| Compound | Symmetry | experimental value | Theory | Result |
|---|---|---|---|---|
| YNiRh | Imma | - | r2SCAN | C44 58.4 GPa; C55 64.1 GPa; C66 38.8 GPa |
| PuBrF2 | Cmcm | - | r²SCAN+U | site-resolved magnetic moment (Pu) 4.51 Bohr magnetons |
| Pa6CBr15 | Im-3m | - | r²SCAN+rVV10 | Js 0.052 T |
| YHfSbO6 | P-31c | - | r2SCAN | Sb 5p electron count per atom (filled states) 1.0; DOS-weighted average of E − E_VBM over occupied Sb 5p states -4.16 eV; O 2p electron count per atom (filled states) 5.0; DOS-weighted average of E − E_VBM over occupied O 2p states -1.82 eV |
| Co2Ni3 | I4/mmm | - | r2SCAN | lightness (L*) 84; a* value 1; CIELAB b* -1; chroma in the CIE L*a*b* colour space 1 |
| Ca2NpO5 | Cmcm | - | r2SCAN | total magnetic moment per atom 0.00 μB per atom |
| ScNiCuAl | F-43m | - | r2SCAN | Al 3p electron count per atom (filled states) 2.8; centroid of the occupied Al 3p PDOS (EF = 0) -3.04 eV |
| Ba4Sr2La2Co4O15 | Cc | - | r²SCAN+U | total magnetic moment per atom 0.30 μB per atom |
| Sc3Pt4Zn4 | Immm | - | r2SCAN | Im ε_inter at ħω = 3 eV 12; Im ε_inter at ħω = 5 eV 7.0 |
| BaRhSbO6 | P312 | - | r2SCAN | mn* parallel to the (001) plane 21 m_e |
| HfVCl6 | P-31c | - | r²SCAN+U+rVV10 | average Bader volume of Hf 11.4 Å³; average Bader volume of V 11.1 Å³; average Bader volume of Cl 28.9 Å³ |
| SrGeS2 | Pm | - | r²SCAN shifted to the HSE06 gap | 589 nm refractive index along an indicatrix axis inclined at 51° to a 2.69; 589 nm refractive index for polarization 35° off the c-axis 2.86; refractive index along the b axis at 589 nm 3.72 |
| Mg3Co3(AsO4)4 | P21/c | - | r²SCAN+U | average electron effective mass 2.30 m_e |
| TiNb14Ir | Cmmm | - | r2SCAN | theoretical band-gap energy (incl. SOC) 0.00 eV |
| NaCdAlF6 | Pnma | volume 12.52 Å³/atom (diffraction) | r2SCAN | volume 12.5 A^3/atom |
| Ca3AgSn2 | Pnma | - | r2SCAN | plasma frequency 1.67 eV; RMS Fermi velocity 2.85 ×10⁵ m/s; bulk resistivity × electron mean free path 52.8 ×10⁻¹⁶ Ω m²; lowest Drude plasma frequency 1.18 eV; plasma frequency along the direction where it is highest 2.32 eV; ρλ product along the best axis 28.9 ×10⁻¹⁶ Ω m² |
| Cs2Ga2As2O7 | Imm2 | - | r2SCAN | effective electron mass in the a direction 0.72 m_e; electron effective mass along b 1.4 m_e; electron m* (∥ c) 1.8 m_e |
| V2Pd6Au | C2/m | - | r2SCAN | maximum spin moment within an atomic sphere 1.77 Bohr magnetons |
| Pd3V2S8 | Pbam | - | HSE06 | theoretical bandgap 1.04 eV |
| C12H12CoS | C2 | - | r²SCAN+rVV10 | magnitude of e²qQ/h at the S site 25.9 MHz; max. NQR freq. (S) 13.4 MHz |
| KHC4O4Cl2 | P1 | - | r2SCAN | E_f -0.92 eV atom⁻¹ |
| Pt5Cu | C2/m | - | r2SCAN | reflectivity at 450 nm 70 %; reflectivity at 550 nm 74 %; reflectivity at 633 nm 77 %; reflectivity at 650 nm 77 % |
| ScHTe | P-6m2 | - | HSE06 | theoretical minimum vertical gap between the valence and conduction bands 1.19 eV; theoretical band-gap energy (incl. SOC) 1.09 eV; theoretical minimum direct band gap with spin-orbit coupling 1.11 eV |
| Au2GeS3 | Cmc2_1 | - | r²SCAN+rVV10 | slope of Eg versus pressure -188 meV/GPa; theoretical dE_g/d ln V 3.87 eV; theoretical logarithmic volume derivative of the minimum direct bandgap 1.44 eV; bulk modulus of elasticity 20.5 GPa |
| KSn3As3 | Pnma | - | r²SCAN+rVV10 | splitting of the top two valence bands 0.25 eV |
| Ti3MnN | Cmcm | - | r2SCAN | G-modulus 72.6 GPa; Young's modulus (Y) 184 GPa; ν 0.27; mass density 5.16 g/cm³; bulk modulus of elasticity 132 GPa; universal anisotropy index A^U 0.73 |
| Sc3Co2Cd | P4/mmm | - | r2SCAN | dNN(Sc–Co) 2.70 Å; dNN(Sc–Cd) 3.10 Å |
| Ca2NiPd4As3 | P-4m2 | - | r2SCAN | average Bader volume of Ca 13.8 Å³; average Bader volume of Ni 14.6 Å³; average Bader volume of Pd 20.0 Å³; average Bader volume of As 20.5 Å³ |
| PrMo6S8 | R-3 | - | r2SCAN | lightness (L*) 72; a* value -1; CIELAB b* 2; chroma in the CIE L*a*b* colour space 2 |
| Tl2YUS4 | P2/m | - | r²SCAN+rVV10 | electron effective mass for density of states calculations 1.6 m_e; effective DOS Nc (T = 300 K) 5.2e+19 cm⁻³; ΔE to next CB (same spin) 0.09 eV; hole eff. mass 0.70 m_e; hole DOS effective mass 2.8 m_e; NV (300 K) 1.1e+20 cm⁻³ |
| Sr5Ag2 | C2/c | - | r2SCAN | (ρλ)_max (worst transport axis) 38.0 ×10⁻¹⁶ Ω m²; spin polarization of the current -12 % |
| LaIn6Bi | Cmmm | - | r2SCAN | electric field gradient (EFG) Vzz at lanthanum nuclei 4.03 ×10²¹ V/m²; (Vxx − Vyy)/Vzz at the La site 0.62; magnitude of e²qQ/h at the La site 20.0 MHz; max. NQR freq. (La) 4.12 MHz; electric field gradient (EFG) Vzz at bismuth nuclei 35.3 ×10²¹ V/m²; (Vxx − Vyy)/Vzz at the Bi site 0.86 |